Simulation summary

Formula & Space group & Case & Method & Remark & Result & measured \\
\hline
Rb4AuBr3 & #65 & neutral rubidium self-interstitial, 32-atom cell & HISS & - & theoretical widest gap near the Fermi level 3.507 eV; theoretical gap between filled and empty levels 0.207 eV; net spin moment of the cell 1 μB; largest spin moment on one atom 0.046 μB & - \\
Li3ScB2O6 & #14 & boron-site zinc, 1 in 8 & r2SCAN+D3(BJ) & - & theoretical widest gap near the Fermi level 4.692 eV; theoretical gap between filled and empty levels 0.592 eV & - \\
Rb2ThPbS4 & #10 & sulfur-site bromine (next to 1 Pb, 3 Rb and 2 Th), 6.25% Br & r2SCAN & doubtful: the moment doesn't fit the electron count, so bands are partly filled on this k-mesh & theoretical widest gap near the Fermi level 2.092 eV; theoretical gap between filled and empty levels 0.000 eV & - \\
FrAt & #221 & neutral francium self-interstitial, 32-atom cell & PBEsol & doubtful: the moment doesn't fit the electron count, so bands are partly filled on this k-mesh & theoretical widest gap near the Fermi level 2.351 eV; theoretical gap between filled and empty levels 0.000 eV & - \\
ScInAl2N4 & #166 & nitrogen-site oxygen (site 1 of 5), 4.17% O & HSE06 & - & theoretical widest gap near the Fermi level 2.388 eV; theoretical gap between filled and empty levels 0.000 eV & - \\
Fr2KAlCl6 & Fm-3m & Cs substituting for K, 1 in 4 & DD-r2SCANH & - & theoretical widest gap near the Fermi level 7.824 eV; theoretical gap between filled and empty levels 7.824 eV & - \\
Ba2SnBi2 & #9 & barium-site strontium (7-fold site), 1 in 12 & HSE06 & - & theoretical widest gap near the Fermi level 0.298 eV; theoretical gap between filled and empty levels 0.298 eV & - \\
MgCd3Hg4Te8 & #6 & neutral cadmium vacancy defect (site 3 of 3), 32-atom cell & HSE06 & - & theoretical widest gap near the Fermi level 0.855 eV & - \\
Ga4PAs3 & #6 & neutral antisite arsenic on the phosphorus sublattice (site 2 of 2), 32-atom cell & HSE06 & - & theoretical widest gap near the Fermi level 1.715 eV; theoretical gap between filled and empty levels 1.715 eV & Ga4PAs3 (alloy, F-43m): band gap = 1.72 eV (film, photoluminescence) \\
fluorite CaF2 & - & calcium-site barium, 6.25% Ba & HSE06 & - & theoretical widest gap near the Fermi level 9.244 eV; theoretical gap between filled and empty levels 9.244 eV & undoped CaF2 (Fm-3m): band gap = 12.1 eV \\
YAgS2 & C2/m & neutral Ag vacancy, 32-atom cell & PBEsol & - & theoretical widest gap near the Fermi level 1.987 eV; theoretical gap between filled and empty levels 0.000 eV & - \\
MgZn2Te3 & Cmc21 & neutral Zn-on-Mg antisite, 24-atom cell & HSE06 & - & theoretical widest gap near the Fermi level 2.246 eV; theoretical gap between filled and empty levels 2.246 eV & - \\
SrLaFeSnO6 & Pc & neutral Fe vacancy, 40-atom cell & HSE06 & not the ground state & theoretical widest gap near the Fermi level 1.196 eV; theoretical gap between filled and empty levels 1.196 eV; largest spin moment on one atom 3.522 μB & - \\
VNbO4 & #51 & vanadium-site cobalt, 1 in 4 & HSE06 & - & theoretical widest gap near the Fermi level 0.852 eV; theoretical gap between filled and empty levels 0.708 eV; net spin moment of the cell 8 μB; largest spin moment on one atom 2.678 μB & - \\
zinc-blende GaN & - & gallium-site arsenic, 1 in 16 & LDA & - & theoretical widest gap near the Fermi level 1.129 eV; theoretical gap between filled and empty levels 0.799 eV & undoped GaN (cubic, F-43m): band gap = 3.3 eV \\
Ti3Pt3GeSi2 & #44 & neutral titanium vacancy defect (site 2 of 2), 36-atom cell & HISS & - & theoretical widest gap near the Fermi level 0.623 eV; theoretical gap between filled and empty levels 0.000 eV; net spin moment of the cell 2 μB; largest spin moment on one atom 0.139 μB & - \\
ilmenite-type MgGeO3 & - & germanium-site carbon, 1 in 8 & evGW@r2SCAN & - & theoretical widest gap near the Fermi level 6.578 eV; theoretical gap between filled and empty levels 6.578 eV & undoped MgGeO3 (Pbca): optical gap = 5.68 eV (polycrystal, 295 K, diffuse reflectance) \\
K2NaIrCl6 & #87 & chlorine-site fluorine (2-fold site), 1 in 18 & r2SCAN & - & theoretical widest gap near the Fermi level 2.004 eV; theoretical gap between filled and empty levels 2.004 eV & - \\
WMoTe4 & - & isolated sheet & r2SCAN & - & theoretical widest gap near the Fermi level 1.113 eV; theoretical gap between filled and empty levels 1.113 eV & - \\
B6P5As & #8 & phosphorus-site selenium (site 2 of 5), 1 in 10 & MVS & - & theoretical widest gap near the Fermi level 1.257 eV; theoretical gap between filled and empty levels 0.000 eV & - \\
K2As3 & #69 & neutral arsenic vacancy defect (site 1 of 2), 30-atom cell & r2SCAN+D4 & - & theoretical widest gap near the Fermi level 0.416 eV; theoretical gap between filled and empty levels 0.094 eV & - \\
wurtzite-stannite Cu2HgGeS4 & #31 & - & B1WC & - & theoretical widest gap near the Fermi level 1.130 eV; theoretical gap between filled and empty levels 1.130 eV & band gap = 1.6 eV (high-temperature orthorhombic) \\
MgCdZn4O6 & #143 & neutral antisite cadmium on the zinc sublattice (site 2 of 2), 36-atom cell & evGW0@r2SCAN & - & theoretical widest gap near the Fermi level 2.115 eV; theoretical gap between filled and empty levels 2.115 eV & - \\
Mg2Ge3O8 & #186 & - & HSE06 & - & theoretical widest gap near the Fermi level 4.841 eV; theoretical gap between filled and empty levels 4.841 eV & - \\
Ba2BiNbO6 & #87 & neutral antisite niobium on the bismuth sublattice, 40-atom cell & TM & doubtful: the moment doesn't fit the electron count, so bands are partly filled on this k-mesh & theoretical widest gap near the Fermi level 1.389 eV; theoretical gap between filled and empty levels 0.000 eV & Ba2BiNbO6 (double perovskite, R-3): band gap = 2.8 eV (film, 300 K, UV-vis-NIR absorption) \\
Be2SnGeP4 & #82 & germanium-site lead, 1 in 4 & DD-r2SCANH & - & theoretical widest gap near the Fermi level 1.380 eV; theoretical gap between filled and empty levels 1.380 eV & - \\
LiLuS2 & #166 & sulfur-site phosphorus, 1 in 14 & TASK & - & theoretical widest gap near the Fermi level 2.065 eV; theoretical gap between filled and empty levels 0.332 eV & - \\
ThP2S6 & P42/m & - & AM05 & - & theoretical widest gap near the Fermi level 2.514 eV; theoretical gap between filled and empty levels 2.514 eV & - \\
LiLa2RuO6 & #12 & - & PBEsol0 & not the ground state & theoretical widest gap near the Fermi level 2.883 eV; theoretical gap between filled and empty levels 2.883 eV; largest spin moment on one atom 2.116 μB & LiLa2RuO6 (P21/c): ordered moment = 2.2 μB (powder, for Ru, neutron diffraction) \\
Na3InP2 & #14 & indium-site germanium (site 1 of 2), 1 in 8 & LDA & - & theoretical widest gap near the Fermi level 0.482 eV; theoretical gap between filled and empty levels 0.000 eV & undoped Na3InP2 (P21/c): band gap = 1.37 eV (powder, UV-Vis reflectance) \\
GaAl5P6 & P31m & Si substituting for P (site 2 of 3), 1 in 18 & HSE06 & - & theoretical widest gap near the Fermi level 2.079 eV; theoretical gap between filled and empty levels 0.000 eV & - \\
bridgmanite (MgSiO3) & Pnma & Ti substituting for Mg, 1 in 8 & HSE06 & - & theoretical widest gap near the Fermi level 4.904 eV; theoretical gap between filled and empty levels 2.908 eV; net spin moment of the cell 2 μB; largest spin moment on one atom 1.464 μB & undoped MgSiO3 (enstatite, Pbca): band gap = 8.8 eV (300 K, normal-incidence specular reflectance) \\